Q: What does DFT-PBEsol give for NbPt2S2Te4 (space group P3m1)?
A: The density of states within about 0.2 eV of the Fermi energy is 0.567 states/eV per atom.

Task: estimate the PBE+D3(BJ) result for 1T-hafnium(IV) sulfide.
Answer: mean atomic volume 21.6 Å³ per atom

Q: What does PBEsol0 give for strontium cerium oxide (space group P3m1, no. 156) (-3% biaxial strain in the (0001) plane, other dimensions held)?
A: The calculated E_g (direct) is 4.542 eV.

Task: estimate the DFT-PBEsol result for wurtzite AlSb (space group P63mc).
Answer: mean atomic volume 29.3 Å³ per atom
Experimentally, AlSb (F-43m) has a volume of 28.86 Å³/atom (diffraction).